First-principles data

compound; symmetry; case; method; remark; result; experimental value
Co5Ni3Ag2; P3m1; Rh substituting for Co (site 5 of 5), 20% Rh; DFT (PBEsol); -; "DOS within ~0.4 eV of E_F 1.133 states/eV per atom; spin polarisation of the electronic states near the Fermi level -55.17 %; total spin magnetic moment of the cell 9.47 μ_B; maximum local spin moment 1.858 μ_B"; -
hexagonal Cu₂Hf; P6/mmm; gold atom occupying a copper lattice site, 1 out of 24; vdW-DF2; doubtful: it includes the strain energy of another functional's geometry; substitution energy E_sub -0.29 eV; -
MnZn2N3; Cmc21; (100) surface, 14.1 Å film; DFT (r2SCAN); not the ground state; E_vac − E_VBM 4.56 eV; -
orthorhombic Ni₃CoGe₂Si₂; Amm2; -; hybrid DFT (HSE06); -; DOS within ~0.4 eV of E_F 0.146 states/eV per atom; -
Pd12In3Sn; P4/mmm; Hg substituting for In (site 1 of 2), 1 in 6; DFT (r2SCAN); -; "lattice parameter along the a axis 4.001 Å; cell length c 16.01 Å; avg. dopant–NN distance (12 neighbors) 2.843 Å; atomic volume change ΔΩ/Ω_0 0.145 %"; -
rhombohedral BiIn₄Sb₃S₈; R3̄m; -; BEEF-vdW; -; DOS within ~0.4 eV of E_F 0.170 states/eV per atom; -
LaPtAs; I41md; (110) surface, 4.5 Å film; hybrid DFT (HSE06); -; vacuum work function 3.51 eV; -
VCrMnGe; F-43m; (110) surface, 6.1 Å film; DFT (PBEsol); doubtful; "DOS within ~0.2 eV of E_F 0.832 states/eV per atom; spin polarisation of the electronic states near the Fermi level 11.03 %; maximum local spin moment 2.140 μ_B"; -
hexagonal InZr₃Hf₃; P6₃/m; neutral hafnium-on-indium antisite defect, 28-atom cell, chemical potentials of the pure elements; SevenNet-l3i5 (machine-learned potential); -; formation enthalpy 0.54 eV; -
(100) monoclinic TiSiNbGe₃ surface; C2; 6.4 Å thin film; hybrid DFT (HSE06); -; vacuum work function 4.29 eV; -
(001) orthorhombic BiZrHf surface; Pnma; 14.2 Å thin film; DFT (r2SCAN); -; vacuum work function 3.44 eV; -
(112̄0) trigonal ordered In₀.₂₅Al₀.₇₅As surface; P3m1; 10.2 Å thin film; hybrid DFT (HSE06); -; surface energy γ 0.61 J m-2; -
(100) orthorhombic B₂NP surface; Pmn2₁; 10.0 Å thin film; PET-MAD-S 1.6 (machine-learned potential); -; surface energy γ 0.12 J m-2; -
rhombohedral In₂Zn₂S₅; R3m; phosphorus atom occupying a sulfur lattice site (next to 1 Zn), 1 out of 20; BEEF-vdW; doubtful: the moment doesn't fit the electron count, so bands are partly filled on this k-mesh; "calculated widest gap in the density of states around E_F 0.379 eV; calculated electronic gap between occupied and empty levels 0.000 eV"; undoped In2Zn2S5 (IIIa, R3m): band gap 2.5 eV (300 K, direct, E perpendicular to c, reflection)
tetragonal VNbHf₄Ge₄; P4/m; -; LAK; doubtful: it includes the strain energy of another functional's geometry; ΔH_mix relative to Hf₂NbGe₂ (P4/mbm) and Hf₂VGe₂ (P4/mbm) 4.869 meV per atom; -
NaCl-type GaP; -; -; DFT (PBEsol); -; DOS within ~0.4 eV of E_F 0.448 states/eV per atom; -
orthorhombic Zn₂Fe; Cmcm; -; hybrid DFT (HSE06); -; "DOS within ~0.2 eV of E_F 0.246 states/eV per atom; spin polarisation of the electronic states near the Fermi level -5.40 %; maximum local spin moment 2.932 μ_B"; -
orthorhombic TiSe; Pnma; -; DFT (r2SCAN); -; "lattice parameter along the a axis 6.466 Å; unit-cell edge length b 3.479 Å; cell length c 6.241 Å; calculated density 6.001 g/cm³; average nearest-neighbor distance 2.535 Å; average bond length from Ti to its 8 closest atoms 2.720 Å"; a = 6.462, b = 3.494, c = 6.222 Å (X-ray diffraction, on the paper's own axes)
VMo2; I4/mmm; neutral C interstitial, 27-atom cell; hybrid DFT (HSE06); -; DOS within ~0.4 eV of E_F 0.391 states/eV per atom; -
stannite InZn₂CuS₄; -; -; DFT-LDA; -; calculated electronic band gap 0.68 eV; -
Cu₆La₂Sr; -; thin (101̄0)-oriented layer, ~13 Å thick ({11-20} of the parent hexagonal lattice), outermost Cu replaced by Li; DFT (r2SCAN); doubtful; vacuum work function 3.25 eV; -
tetragonal PdPt₂Co₅; I4/mmm; -; DFT (r2SCAN); doubtful: the cells may be in different spin or electronic states, so their differences needn't come from the stated change; "lattice parameter along the a axis 5.341 Å; cell length c 7.207 Å"; -
orthorhombic CdZn₂CuSc₃Si₂; Amm2; -; hybrid DFT (HSE06); -; calculated electronic band gap 0.00 eV; -
monoclinic Pd₃Pt₄Ir; C2/m; neutral palladium-on-iridium antisite defect, 32-atom host supercell; DFT (r2SCAN); -; DOS within ~0.4 eV of E_F 1.430 states/eV per atom; -